Q: What does LDA give for PbCd3Se4 in I-42m?
A: The hole effective mass (harmonic mean over directions) is 0.782 mₑ.

Q: What does vdW-DF2 give for the Cu5Pd4 (110) surface in No. 139 (thickness t = 22.6 Å)?
A: The vacuum work function is 4.9 eV.

Q: What does r²SCAN give for the VAgF6 (100) surface in No. 12 (thickness t = 11.8 Å) (remark: doubtful: it includes the strain energy of another functional's geometry)?
A: The surface energy is 0.1 J/m2.

Task: estimate the r2SCAN+SOC result for Hf substituting for Zr (site 3 of 5) in ScZr12Zn3 in P4/mmm (1 in 24).
Answer: mean density of states in a window of roughly ±0.4 eV centred on EF 1.001 states/eV per atom

Task: estimate the MACE-MPA-0 (machine-learned potential) result for Ba2Cd2Se3SO16 in P1.
Answer: formation energy per atom -1.6 eV atom⁻¹

Task: estimate the r²SCAN result for the (100) surface of Sr2Cu2CoO2S2 in I4/mmm (5.7 Å film).
Answer: vacuum work function 3.8 eV

Task: estimate the LDA result for a slab cut parallel to the (001) plane of Zn2Rh4Sr3 (thickness t ≈ 8 Å (ordered-cell indices)).
Answer: mean density of states in a window of roughly ±0.2 eV centred on EF 1.008 states/eV per atom

Q: What does SOGGA give for the orthorhombic palladium monogermanide (110) surface (thickness t = 4.5 Å) (remark: doubtful: it includes the strain energy of another functional's geometry)?
A: The surface energy is 1.4 J/m2.

Q: What does GAM give for Ti(Bi) in Bi2FeO6 in No. 136 (1 in every 8 substituted)?
A: The mean density of states in a window of roughly ±0.4 eV centred on EF is 0.161 states/eV per atom, the electron spin polarization in an energy window around EF is -27.63 %, the total spin moment ms of the cell is 17.18 μ_B and the maximum local spin moment is 3.941 μ_B.

Task: estimate the r2SCAN+D4 result for Bi(Te) (next to 6 Li and 3 Na) in LiNaTe in No. 189 (16.7% Bi-doped).
Answer: calculated max. energy gap near EF 2.644 eV and calculated gap between the highest occupied and lowest unoccupied levels 0.000 eV

Task: estimate the LDA result for a 2D sheet of Sc2O2ClBr in No. 25 (3-layer-thick film) (remark: doubtful).
Answer: electron affinity 4.7 eV

Q: What does HSE give for W4TaZr in No. 186?
A: The average volume per atom is 18 Å³/atom.

Q: What does LDA give for the HgGeSe (110) surface in No. 31 (thickness t = 9.9 Å) (remark: doubtful: it includes the strain energy of another functional's geometry)?
A: The surface energy is 0.3 J/m2.

Task: estimate the HSE result for N(C) (site 3 of 5) in Nb2Si3C5 in No. 156 (1 in every 20 substituted).
Answer: ΔE_sub -1.9 eV

Q: What does rVV10 give for a 2D sheet of PtTeSe4 in No. 2 (1-layer) (remark: doubtful)?
A: The hole effective mass (harmonic mean over directions) is 1.025 mₑ.

Q: What does HSE give for the (11-20) surface of Li2NbVSe4 in P-6m2 (5.1 Å film)?
A: The electron affinity is 4.5 eV.

Q: What does r2SCAN+SOC give for As substituting for Cu in NiAs-type SnCu in P63/mmc (1 in 16) (remark: doubtful: it includes the strain energy of another functional's geometry)?
A: The ΔE_sub is 0.9 eV.

Q: What does r²SCAN give for Al3AgCu3 in No. 1?
A: The mean density of states in a window of roughly ±0.4 eV centred on EF is 0.263 states/eV per atom, the Hill-averaged shear modulus GH is 45.24 GPa, the Young's modulus E in the Hill approximation is 121.0 GPa, the ΔE_mix vs. R3 Ag4Al3 and R3 Cu4Al3 is 28.07 meV atom⁻¹, the isotropic Poisson ratio (VRH) is 0.337 and the longitudinal acoustic velocity (polycrystalline average) is 5.298 km/s.

Task: estimate the PBE0 result for Mn substituting for Cu in Ba2ThCu2S5 in C2/m (1 in 6).
Answer: calculated max. energy gap near EF 1.295 eV, calculated gap between the highest occupied and lowest unoccupied levels 0.989 eV, total spin moment ms of the cell 4 μ_B and maximum local spin moment 4.195 μ_B
Experimentally, undoped Ba2ThCu2S5 (C2/m) has a band gap of 1.86 eV (single crystal, single-crystal optical measurement).

Q: What does MACE-MPA-0 (machine-learned potential) give for Cu2AgNi in No. 160?
A: The formation energy per atom is 0.1 eV atom⁻¹.

Q: What does GGA-PBEsol give for the (11-20) surface of RbScTe2 in P63/mmc (10.6 Å film)?
A: The ionisation energy is 4.1 eV.

Task: estimate the HSE result for Co2RhHf3 in No. 123.
Answer: calculated band gap 0.0 eV

Task: estimate the GGA-PBEsol result for Au2Ca2Ba in No. 139.
Answer: lowest optical phonon frequency at Γ (imaginary shown as negative) 43.28 cm^-1

Task: estimate the SG4 result for Pt2PdSb2 in No. 166.
Answer: mean density of states in a window of roughly ±0.2 eV centred on EF 0.370 states/eV per atom